Simulation summary

| compound | space group | experiment | functional | volume [Å³/atom] |
|---|---|---|---|---|
| α-palladium(II) chloride | - | volume = 23.33 Å³/atom (diffraction) | DFT-r2SCAN | 24.5 |
| KNaO | P-62m | - | DFT-r2SCAN | 15.9 |
| Ge$_{3}$C$_{8}$F$_{6}$ | R3 | - | r²SCAN+rVV10 | 15.1 |
| LaPtAl | Pnma | - | DFT-PBE | 22.0 |
| TlAgZr$_{2}$Se$_{5}$ | P2$_{1}$/m | - | r²SCAN+rVV10 | 27.1 |
| BaCaTc$_{2}$O$_{6}$ | I4/mcm | - | DFT-r2SCAN | 12.5 |
| YGe3 | Cmmm | - | DFT-r2SCAN | 20.7 |
| ScAl$_{2}$N$_{3}$ | Cmc2$_{1}$ | - | DFT-HSE06 | 11.5 |
| BaPt4Au | Cmmm | - | DFT-r2SCAN | 20.0 |
| Zr3SbH | P63/mmc | - | DFT-r2SCAN | 17.8 |
| NaVWO$_{6}$ | P2$_{1}$/m | - | DFT-r2SCAN | 13.0 |
| ScRh$_{2}$Sb | Fm-3m | - | DFT-PBE | 16.9 |